At the PBEsol0 level, Sn₂Cs₂Cl₃Br₃ (P4mm) (remark: doubtful: it includes the strain energy of another functional's geometry) shows an E − E(P4̄m2 ordering) of -2.130 meV per atom. According to PBE, Li6FeCl8 (Fm-3m) has a magnetic moment per atom of 0.27 μ_B/atom. According to TPSS, strontium hafnium lead oxide (Sr₂HfPbO₆) (Fm3̄m) (under 5 GPa pressure) has a volume per atom of 14.3 Å^3/atom. According to SevenNet-0 (machine-learned potential), TiSiN2O (Cc) (+1% uniaxial strain along [001]) has a wavenumber of the lowest-lying optical phonon at the Brillouin zone centre (negative if imaginary) of 124.8 cm⁻¹. According to PW91, Zn2SeTe (P3m1) (at 2 GPa) has a computed bandgap energy of 0.74 eV. When ZnSe0.5Te0.5 (alloy, F-43m) at ambient pressure is measured, the band gap is 2.12 eV. According to LAK, MnSc₂S₄Cl₂ (I4/mmm) has a DOS within ~0.2 eV of E_F of 0.585 states/eV per atom, a spin polarisation near the Fermi level of 98.84 % and a largest single-site spin moment (m_max) of 3.714 μB. According to MS2, ordered Hf₀.₅Ti₀.₅Ge (Amm2) has a DOS within ~0.2 eV of E_F of 0.410 states/eV per atom and an average electron speed at the Fermi level of 4.331 10⁵ m/s. According to SCAN, ordered GaP₀.₅As₀.₅ (Pmn2₁) has a conduction-band effective mass of 0.17 m_e. At the PBE level, MnAs₂O₆ (P3̄1m) (-1.6% uniaxial deformation along [112̄0]) shows a lattice constant c of 4.756 Å, a density ρ of 5.133 g/cm^3, an average nearest-neighbour interatomic distance of 1.896 Å, a minimum first-shell distance around As of 1.854 Å, a maximum first-shell bond length around arsenic of 1.870 Å and an average lateral strain of 0.507 %. In the lab, unstrained MnAs2O6 (P-31m) shows a = 4.796, c = 4.692 Å (neutron powder diffraction). At the MACE-MPA-0 (machine-learned potential) level, LuCaBaAsO₆ (P4₂/mmc) shows a ΔE_f of -2.74 eV per atom. At the PET-OMAD-S (machine-learned potential) level, Zn₂BeS₂Se (P3m1) (remark: without LO-TO splitting) shows a highest-frequency Γ mode without LO–TO splitting of 579 cm⁻¹. At the PBE level, InTi₂CN₂ (Cm) (+1% uniaxial deformation along [100]) shows a computed bandgap energy of 0.00 eV.